Calculated properties

With r2SCAN, we obtain for AuZn5 (P-62m) (-0.5% biaxial strain in the (0001) plane) a lattice constant a of 4.763 Å, a lattice constant c of 4.405 Å, a density of 10.05 g/cm³, a mean distance to the nearest neighbour of 2.709 Å, a shortest distance from Zn to its first shell of neighbours of 2.704 Å and a longest distance from Zn to its first shell of neighbours of 2.818 Å. With HSE06, we obtain for LuAgSSe (R-3m) (-3% biaxial strain in the (11-20) plane) a calculated smallest direct gap of 2.356 eV. Measurements on LaCuOS (P4/nmm) find a band gap of 3.1 eV (ZrCuSiAs type, direct). With HSE06, we obtain for lanthanum copper oxysulfide (P4/nmm) a calculated smallest direct gap of 2.985 eV. Calculations on Ti3C (Cmcm) with vdW-DF-cx yield a density of states within about 0.2 eV of the Fermi level of 0.902 states/eV per atom. When PbSe (Fm-3m) is measured, the volume is 28.71 Å³/atom (diffraction). With PBEsol, we obtain for rock salt lead selenide (Fm-3m) a volume of 28.4 Å³/atom. Calculations on YNiRh (P-6m2) with PBEsol yield a density of 7.826 g/cm³, a mean distance to the nearest neighbour of 2.562 Å, a lattice constant a of 4.065 Å, a lattice constant c of 3.715 Å and a mean distance from the Rh site to its 3 nearest neighbours of 2.347 Å. Experiment gives NiCN2 (P63/mmc) at ambient pressure a volume of 9.98 Å³/atom (293 K, diffraction). Calculations on nickel carbodiimide (P-6m2) (at 8 GPa) with r2SCAN yield a volume of 9.3 Å³/atom. Calculations on InSbSe2 (R-3m) with PBEsol yield a shear modulus (Hill average) of 22.31 GPa, a Young's modulus (Hill average) of 57.75 GPa, an elastic constant C11 of 81.43 GPa, an elastic constant C12 of 27.92 GPa, an elastic constant C13 of 38.91 GPa and an elastic constant C33 of 52.48 GPa. Calculations on L10 iron platinum (P4/mmm) (+1% uniaxial strain along [100]) with HSE06 yield a lowest optical phonon at the zone centre (negative if imaginary) of 163.4 cm⁻¹. With PBEsol, we obtain for AlGa3N2As2 (P3m1) (at 4 GPa) a density of states within about 0.2 eV of the Fermi level of 0.102 states/eV per atom. With SevenNet-l3i5+D3(BJ) (machine-learned potential), we obtain for Na4Be4AsP3 (I4mm) a volume of 15.4 Å³/atom. Calculations on In3Te4 (R-3m) (+1.5% uniaxial strain along [1-100]) with r2SCAN+D3(BJ) yield a volume of 31.2 Å³/atom. With vdW-DF3-opt2, we obtain for In2ZrBr6 (P-3m1) a formation energy of -1.37 eV/atom. In the lab, PbAl2O4 (P1) shows a volume of 14.14 Å³/atom (diffraction). Calculations on lead aluminate (P6_322) with HSE06 yield a volume of 14.2 Å³/atom. Calculations on K4BeBi2 (R-3m) with r2SCAN+SOC yield a hole mass (harmonic mean over directions) of 1.250 m_e. With r2SCAN+SOC, we obtain for LaAuZn2Sn (I4mm) a formation energy of -0.61 eV/atom. With optB88-vdW, we obtain for LaIrZn (P-6m2) a formation energy of -0.56 eV/atom. With LDA, we obtain for SrCu3Ga (I4mm) a density of states within about 0.2 eV of the Fermi level of 0.447 states/eV per atom. With MACE-MPA-0 (machine-learned potential), we obtain for Sc2ZrZn3 (P4/mmm) a lowest optical phonon at the zone centre (negative if imaginary) of 94.81 cm⁻¹. Calculations on Ag2CdSnSeS3 (Pm) with HSE06 (remark: doubtful: this method may have relaxed the cell to another structure than the given one) yield a calculated band gap of 0.38 eV. Calculations on Co5IrNi3 (P31m) with HSE06 (remark: doubtful: the cell isn't fully relaxed) yield a calculated band gap of 0.00 eV. Calculations on YMo5 (P4/mmm) with TPSS yield a density of states within about 0.2 eV of the Fermi level of 0.791 states/eV per atom. With GAM, we obtain for InGa5P3Sb3 (P3m1) (at 3 GPa) (remark: doubtful: differences from other cells or methods may come from unequal k-meshes, smearings or other settings) a lowest optical phonon at the zone centre (negative if imaginary) of 12.80 cm⁻¹. Calculations on magnesium tin nitride (I-42d) with PET-OMAD-S (machine-learned potential) yield a shear modulus (Hill average) of 58.79 GPa, a Young's modulus (Hill average) of 152.6 GPa, an elastic constant C11 of 168.2 GPa, an elastic constant C12 of 99.36 GPa, an elastic constant C13 of 105.8 GPa and an elastic constant C33 of 173.9 GPa.